Simulation summary

Within r2SCAN meta-GGA, NiAs-type manganese(II) selenide is found to have a volume of 19.7 Å³/atom. In experiments on MnSe (P63mc), the volume is 24.70 Å³/atom (diffraction).
Within r2SCAN meta-GGA, Y7Ac8ScO24 [P-1] is found to have a volume of 15.8 Å³/atom.
Within r2SCAN+U, La5Co3NbO13 [P2_1] is found to have a volume of 13.3 Å³/atom.
LaScP2O2N4 [C2/c] was studied in HSE06 hybrid DFT, where its volume equals 11.9 Å³/atom.
CuBe30BSe32 [Pmm2] was studied in HSE06 hybrid DFT, where its volume equals 17.1 Å³/atom.
W2Si3 [I4/mmm] was studied in r2SCAN meta-GGA, where its volume equals 13.7 Å³/atom.
Within DFT (PBEsol), ScMnCo4Al2 [P4/mmm] is found to have a volume of 11.9 Å³/atom.
Within DFT (PBEsol), Li2YZr2N4 [R-3m] is found to have a volume of 11.3 Å³/atom.
CaSn3S4 [R3] was studied in r2SCANh, where its volume equals 25.6 Å³/atom.
Within r2SCAN+rVV10, ThMgRh2 [Fm-3m] is found to have a volume of 19.0 Å³/atom.
K2CdZnP2 [Pmm2] was studied in r2SCAN+rVV10, where its volume equals 25.7 Å³/atom.
Within r2SCAN meta-GGA, GaWN3 [Cc] is found to have a volume of 16.6 Å³/atom.
TeO2 (tellurium dioxide) [I4_1md] was studied in HSE06 hybrid DFT, where its volume equals 17.6 Å³/atom. As measured, TeO2 (P41212) has a volume of 14.70 Å³/atom (diffraction).
Within r2SCAN+U, Ag2Zn2Fe(PO4)3 [Cc] is found to have a volume of 11.1 Å³/atom.
Within r2SCAN+rVV10, Na3GaP2 [Ibam] is found to have a volume of 22.2 Å³/atom.
TiTa2 [P-3m1] was studied in r2SCAN+rVV10, where its volume equals 17.6 Å³/atom.
Within r2SCAN meta-GGA, Cu37Ga9Si6 [R3m] is found to have a volume of 12.2 Å³/atom.
Within r2SCAN meta-GGA, GeRe2O6 [Pbcn] is found to have a volume of 10.1 Å³/atom.
PbBiSe3 [R3m] was studied in r2SCAN+rVV10, where its volume equals 28.2 Å³/atom.
Within r2SCAN meta-GGA, Cs4Zn6Ga3AlSnBi12 [R3m] (no spin) is found to have a volume of 32.0 Å³/atom.
PdCdAs [F-43m] was studied in r2SCAN meta-GGA, where its volume equals 19.8 Å³/atom.
Within DFT (PBEsol), Li2AgAu [Fm-3m] is found to have a volume of 14.6 Å³/atom.
CaYPS [R3m] was studied in r2SCAN+rVV10, where its volume equals 23.1 Å³/atom.
Within r2SCAN+U, K2GaVO4 [Pbca] is found to have a volume of 15.6 Å³/atom.
Within r2SCAN+rVV10, Sc2Sb [P4/nmm] is found to have a volume of 23.0 Å³/atom. When it is measured, the volume is 23.09 Å³/atom (293 K, diffraction).
Within r2SCAN+rVV10, CrMo7Te16 [P-6m2] is found to have a volume of 25.8 Å³/atom.
Within r2SCAN+rVV10, Ca2GeSe3 [P-3m1] is found to have a volume of 24.7 Å³/atom.
tungsten aluminum boride MAB phase was studied in DFT (PBEsol), where its volume equals 11.5 Å³/atom.
Within r2SCAN meta-GGA, BaAgCuSiTe4 [P3_1] is found to have a volume of 31.9 Å³/atom.
Mn2TiO6 [C2/m] was studied in r2SCAN+U, where its volume equals 10.2 Å³/atom.
Within r2SCAN+rVV10, Y2Tc3Si [P6_3/mmc] is found to have a volume of 17.8 Å³/atom.
Zr5Sb3 [P6_3/mcm] was studied in r2SCAN meta-GGA, where its volume equals 22.6 Å³/atom.